DFT results

Formula & Symmetry & Case & measured & Functional & Remark & Computed band gap E$_g$ [eV] \\
\hline
Pb2PTaO6 & Amm2 & - & - & HSE06@PBE & - & 2.16 \\
vacancy-ordered double perovskite cesium tellurium chloride & - & biaxially strained by -1% in the (001) plane & unstrained Cs2TeCl6 (Fm-3m): optical gap 2.51 eV (powder, optical absorption edge) & DFT (r2SCAN) & - & 2.86 \\
tantalum diarsenide & I4/mmm, #139 & in the unit cell of WAs$_2$ & - & DFT (LDA) & - & 0.00 \\
Ga2AlSb3 & I-4m2 & +2.25% shear strain between [110] and [001] & - & DFT-PBE & doubtful: the gap is so narrow that the bands may be crossed or inverted & 0.07 \\
manganese titanate-II & - & biaxially strained by -1.5% in the (0001) plane & - & DFT-PBEsol & - & 0.67 \\
HfZrO4 & P-4m2 & -1.5% biaxial strain in the (001) plane, other dimensions held & - & GW (G0W0 from LDA) & - & 6.20 \\
GeBiSbTe4 & - & ultrathin sheet, strained -0.5% along both in-plane axes & - & HSE06@PBE & - & 0.80 \\
In$_2$GaP$_3$ & I-4m2, #119 & biaxially strained by -2% in the (110) plane & - & HSE06@PBE & - & 1.63 \\